{"compound": "intermetallic Ti₂WNi", "space_group": "Fm-3m", "system": "+1% uniaxial deformation along [001]", "method": "EAM (force field)", "E(ε) − E(0) [meV atom⁻¹]": 0.263, "uniaxial stress (tension positive) [GPa]": 0.530}
{"compound": "2H-tungsten diselenide", "space_group": "P6₃/mmc", "system": "+2.4% shear, axes [11-20] and [1-100]", "method": "GFN1-xTB (tight binding)", "remark": "without LO-TO splitting", "maximum zone-center phonon frequency (no LO-TO splitting) [cm⁻¹]": 311, "measured": "unstrained WSe2 (P63/mmc): highest zone-centre phonon 310 cm⁻¹ (resonant Raman scattering)"}
{"compound": "Ge2Si3C2", "space_group": "R3m", "system": "at 2 GPa", "method": "PBEsol", "softest optical mode frequency at q = 0 (negative if unstable) [cm⁻¹]": 37.59}
{"compound": "indium gallium aluminum nitride InGaAlN₃", "space_group": "P3m1", "system": "pressurized to 5 GPa", "method": "r²SCAN", "computed minimum vertical band gap [eV]": 1.276}
{"compound": "AsO₂SbY₂Zn₂", "space_group": "P4mm", "method": "r²SCAN", "crystal density [g/cm³]": 6.080, "mean distance to the closest neighbouring atom [Å]": 2.422, "cell parameter a [Å]": 4.002, "unit-cell parameter c [Å]": 9.163, "avg. NN distance at the Y site (4 neighbors) [Å]": 2.261}
{"compound": "magnesium lanthanum nickel arsenide MgLaNi₂As₂", "space_group": "P-3m1", "method": "r²SCAN", "phonon resistivity ρph perpendicular to c at T = 300 K [μΩ-cm]": 48.93, "phonon-limited electrical resistivity ρc at 300 K [μΩ-cm]": 43.32, "λe-ph": 0.483, "electron mean free path λ (300 K) [nm]": 4.042}
{"compound": "intermetallic ScZnIn", "space_group": "F-43m", "method": "r²SCAN", "cell volume per atom [A^3/atom]": 21.3}
{"compound": "B₄CCl₆O", "space_group": "R3m", "method": "DD-RSH-CAM", "computed energy band gap [eV]": 7.47}
{"compound": "ordered CdSe₀.₂₅S₀.₇₅", "space_group": "P-43m", "method": "HSE06", "CdS–CdSe mixing energy (F-43m endmembers as reference) [meV atom⁻¹]": 4.741}
{"compound": "Fe5Pb", "space_group": "P-3m1", "method": "HSE06", "B0 [GPa]": 102}
{"compound": "AlMnSi", "space_group": "P4₂/mmc", "method": "SevenNet-l3i5 (machine-learned potential)", "softest optical mode frequency at q = 0 (negative if unstable) [cm⁻¹]": 94.95}
{"compound": "LiLaScCd", "space_group": "F-43m", "method": "PET-OMat-S (machine-learned potential)", "remark": "without LO-TO splitting", "maximum zone-center phonon frequency (no LO-TO splitting) [cm⁻¹]": 265}